Calculated properties

compound  symmetry  system  functional  remark  result  experimental value
TaVSi4  P2, #3  +2% biaxial strain parallel to (100), zero out-of-plane strain  DFT (LDA)  -  average nearest-neighbor distance 2.528 angstrom; shortest Si nearest-neighbour distance 2.482 angstrom; longest Si–neighbour distance in the first coordination sphere 3.278 angstrom  -
NbMoSSe3  P3m1, #156  -  DFT-PBEsol  -  DOS within ~0.2 eV of EF 0.484 states/eV per atom  -
ZrTi3Si4  Pm  -  PET-MAD-S 1.6 (machine-learned potential)  without LO-TO splitting  highest phonon wavenumber at q = 0 (without LO–TO splitting) 437 1/cm  -
NaGaSeTe  P-6m2, #187  -  PBE+D3(BJ)  -  ρ 4.207 g/cm³; average nearest-neighbor distance 2.650 angstrom; avg. NN distance at the Na site (4 neighbors) 2.840 angstrom  -
tetragonal BaO2  I4/mmm  -1% biaxial strain in the (110) plane  DFT-PBE  -  E(ε) − E(0) 1.622 meV per atom; average in-plane stress (tensile positive) -1.388 GPa  -
CsGe3P3  Pmc21, #26  -  HSE06@PBE  -  calculated Eg (direct) 1.923 eV  -
AgCd  P-6m2, #187  -  DFT-PBEsol  -  atomic volume 18.0 Å³ per atom  AgCd (Pm-3m): volume = 18.46 Å³/atom (diffraction)
TiIrO4  I-4m2, #119  -  DFT (LDA)  -  calculated VBM–CBM gap 0.00 eV  -